First-principles data

triclinic WO3 (space group P-1) / r2SCAN meta-GGA / calculated energy gap: 2.10 eV; vs measured: band gap 2.6 eV (δ (triclinic), before transition to ε phase near -40 C)
cadmium indium lead phosphide CdIn₂PbP₄ (space group No. 82) / HSE06 hybrid DFT / calculated energy gap: 0.54 eV
chalcopyrite MgGeSb₂ / DD-RSH-CAM with spin-orbit coupling / calculated energy gap: 0.90 eV
ScSe2 (space group C2/m) / HSE06 hybrid DFT / calculated energy gap: 1.94 eV
AlF3 (space group Im-3) / r2SCAN meta-GGA / calculated energy gap: 8.95 eV; vs measured: AlF3 (R-3c): band gap 11.0 eV (approximate value)
Hg6CdAs4Br6 (space group Pa-3) / r2SCAN+rVV10 / calculated energy gap: 1.98 eV
xenotime-type ScPO₄ / r2SCAN+rVV10 / calculated energy gap: 5.24 eV; vs measured: optical gap 7.0 eV (single crystal, excitonic)
magnesium titanium nitride Mg₃Ti₄N₇ (space group No. 146) / r2SCAN meta-GGA / calculated energy gap: 0.00 eV
TlPb₃Cu₂GaSiO₈ (space group No. 2) / r2SCAN+U / calculated energy gap: 2.06 eV
intermetallic Mn₃RhPd₂ (space group No. 12) / r2SCAN meta-GGA / calculated energy gap: 0.00 eV
PdSi12As6 (space group R-3) / HSE06 hybrid DFT / calculated energy gap: 0.85 eV
ordered Sn₀.₅Ge₀.₅Te (space group No. 160) / HSE06 hybrid DFT / calculated energy gap: 0.39 eV